Calculated properties

| Formula | Symmetry | Case | Functional | Remark | Result | observed |
|---|---|---|---|---|---|---|
| NiCoHfSi3 | R3m, rhombohedral | -0.5% biaxial strain in the (0001) plane | r²SCAN | - | average volume per atom 14.3 Å³/atom | - |
| NiMo | P2_1/m, monoclinic | - | DFT-LDA | - | electronic density of states near the Fermi level (within about 0.2 eV) 0.873 states/eV per atom | - |
| tetragonal TiPbO3 | P4mm, tetragonal | -1.2% uniaxial strain along [100] | GGA-PBEsol | - | average volume per atom 12.8 Å³/atom | unstrained TiPbO3 (P4mm): volume = 12.68 Å³/atom (298 K, diffraction) |
| TlPN2 | Fd-3m, cubic | - | GAM | - | min. optical phonon freq. at Γ (imag. as negative) -97.28 cm⁻¹; optical anisotropy Δn (ne − no) 0.000 | - |
| rock-salt BaO | - | +2.4% biaxial strain in the (001) plane, other dimensions held | DFT-LDA | - | calculated energy gap 1.76 eV | unstrained BaO (NaCl structure, Fm-3m): band gap = 3.98 eV (2 K, direct, at X) |
| K2PI5 | I4mm, tetragonal | - | DFT-LDA | - | ΔHf -1.04 eV/atom | - |
| MoW3GeSi7 | P4mm, tetragonal | - | vdW-DF3-opt2 | - | electronic density of states near the Fermi level (within about 0.4 eV) 0.135 states/eV per atom | - |
| Co2RhIr2 | Cmcm, orthorhombic | - | HISS | doubtful: the cell isn't fully relaxed | magnetization M 1.06 μB per atom | - |